Formula & Symmetry & Case & lab value & Method & Remark & Result \\
\hline
FeNiAl2 & P4/mmm & Cu substituting for Ni, 1 in 8 & - & DFT-r2SCAN & - & lattice constant a 2.883 Å; lattice constant c 5.600 Å; mean distance from the doped site to its 14 nearest neighbours 2.674 Å; change in volume per atom 0.560 % \\
tetragonal BaLi2SiTe4 & I-42m, #121 & - & - & DFT-PBEsol & - & volume 30.3 Å³ per atom \\
orthorhombic SnZnCu2Se2Te2 & Fmm2, #42 & neutral Se vacancy (V_Se), 32-atom cell, μi = μi(pure element) & - & BEEF-vdW & doubtful: it includes the strain energy of another functional's geometry & formation energy 1.58 eV \\
trigonal VB2 & P-3m1, #164 & Te substituting for B (Te_B), sublattice concentration 1/36 & - & HISS+SOC & - & density of states within about 0.4 eV of the Fermi level 0.284 states/eV per atom \\
hexagonal Ti4C2AsSe & P-6m2, #187 & neutral C vacancy (V_C), 32 atoms per supercell & - & optB88-vdW & - & density of states within about 0.4 eV of the Fermi level 0.509 states/eV per atom \\
orthorhombic MnV2Ti & Immm, #71 & (010) facet, t_film = 12.4 Å & - & DFT-HSE06 & doubtful: it includes the strain energy of another functional's geometry & surface energy 2.89 J/m² \\
CsRbTe3 & Cmc21 & (110) surface, 20.5 Å film & - & DFT-HSE06 & - & electron affinity 2.93 eV \\
Cu4MnTe4 & I-42m & Re substituting for Mn, 1 in 4 & - & DFT-PBEsol & - & substitution energy 1.76 eV \\
orthorhombic Ag2BaTe2 & Pnma, #62 & Sb substituting for Te (Sb_Te) (site 2 of 2), sublattice concentration 1/16 & - & DFT-HSE06 & - & computed widest gap near the Fermi level 1.195 eV; computed gap between filled and empty levels 0.000 eV \\
orthorhombic CdNaAs & Pnma, #62 & (001) facet, t_film = 4.0 Å & - & DFT-HSE06 & - & electron affinity 2.32 eV \\
CsYbI3 & Pnma & - & - & HSE12 & 4f levels left out & computed smallest direct gap 5.247 eV \\
rhombohedral BiSrBaAt & R3m, #160 & neutral Sr vacancy (V_Sr), 28 atoms per supercell & - & DFT-HSE06 & - & computed widest gap near the Fermi level 0.776 eV; net spin moment of the cell 2 μB; largest spin moment on one atom 0.364 μB \\
tetragonal Zr3Te & P4/mmm, #123 & S substituting for Te (S_Te), sublattice concentration 1/8 & - & DFT-HSE06 & - & density of states within about 0.4 eV of the Fermi level 0.622 states/eV per atom \\
orthorhombic TaYN2O & Pmc21, #26 & (010) facet, t_film = 6.1 Å & bulk TaYN2O (alloy, Pnma): band gap 2.1 eV (diffuse reflectance) & HISS+SOC & - & computed smallest direct gap 3.424 eV \\
hexagonal InSc4C2S & P-6m2, #187 & neutral S on the In site (S_In), 32 atoms per supercell & - & DFT-HSE06 & - & density of states within about 0.4 eV of the Fermi level 0.181 states/eV per atom \\
rhombohedral Cu2Ag7 & R-3, #148 & (10-11) facet, t_film = 8.3 Å & - & DFT-HSE06 & - & computed band gap 0.00 eV \\
rhombohedral Sc3S2 & R-3m, #166 & - & - & HISS & - & density of states within about 0.2 eV of the Fermi level 0.545 states/eV per atom \\
monoclinic ordered InP0.5As0.5 & Cc, #9 & neutral In vacancy (V_In) (site 2 of 4), 32-atom cell, μi = μi(pure element) & - & DFT-HSE06 & doubtful: it includes the strain energy of another functional's geometry & formation energy 5.10 eV \\
lacunar spinel V4GeSe8 & - & - & - & DFT-PBEsol & - & formation energy -0.68 eV per atom \\
tetragonal Cu2BeCl4 & I-42m, #121 & neutral Cl vacancy (V_Cl), 35 atoms per supercell & - & r2SCAN+D4 & - & net spin moment of the cell 1 μB; largest spin moment on one atom 0.147 μB \\
monoclinic ordered In0.6Ga0.4Te & C2/m, #12 & - & - & PET-MAD-S 1.6 (machine-learned potential) & - & bulk modulus 40 GPa \\
trigonal Sn2Ti2SSe7 & P3m1, #156 & neutral S on the Se site (S_Se) (site 7 of 7), 36-atom cell, μi = μi(pure element) & - & PET-OMat-S (machine-learned potential) & doubtful: it includes the strain energy of another functional's geometry & formation energy -0.17 eV \\
YScRhPt & P4mm & (110) surface, 7.0 Å film & - & HSE12s & - & computed band gap 0.00 eV \\
orthorhombic Al2InNP2 & Imm2, #44 & - & - & SevenNet-0 (machine-learned potential) & - & elastic Debye temperature 373.7 K \\
monoclinic Ni3W4 & Cm, #8 & (010) facet, t_film = 5.3 Å & - & SOGGA & doubtful: the cells may differ in a second way, such as a distortion that only some of them made, so their differences needn't come from the stated change & work function 4.31 eV \\
Pt4Ta3 & - & (110)-oriented slab, thickness ≈ 7 Å, Ti substituted for the outermost Ta & - & DFT-r2SCAN & - & work function 4.69 eV \\
rhombohedral RbBrCl2 & R-3m, #166 & Te substituting for Br (Te_Br), sublattice concentration 1/12 & - & DFT-PBEsol & - & substitution energy 1.04 eV \\
trigonal Cd2MgS3 & P-3m1, #164 & - & - & DFT-HSE06 & - & computed band gap 1.91 eV \\
Pb2Sn4S4TeSe & Cm & - & - & DFT-HSE06 & - & computed band gap 1.42 eV \\
filled Re3B-type V3PN & - & (110) facet, t_film = 5.9 Å & - & DFT-r2SCAN & - & surface energy 2.20 J/m² \\
cubic TiMg6O8 & Fm-3m, #225 & neutral H in an interstitial position (H_i), 30 atoms per supercell & - & DFT-HSE06 & - & computed widest gap near the Fermi level 3.938 eV; computed gap between filled and empty levels 0.523 eV; net spin moment of the cell 1 μB; largest spin moment on one atom 0.844 μB \\
Ca3MgHg4As4 & P1 & - & - & HISS+SOC & - & computed band gap 0.52 eV \\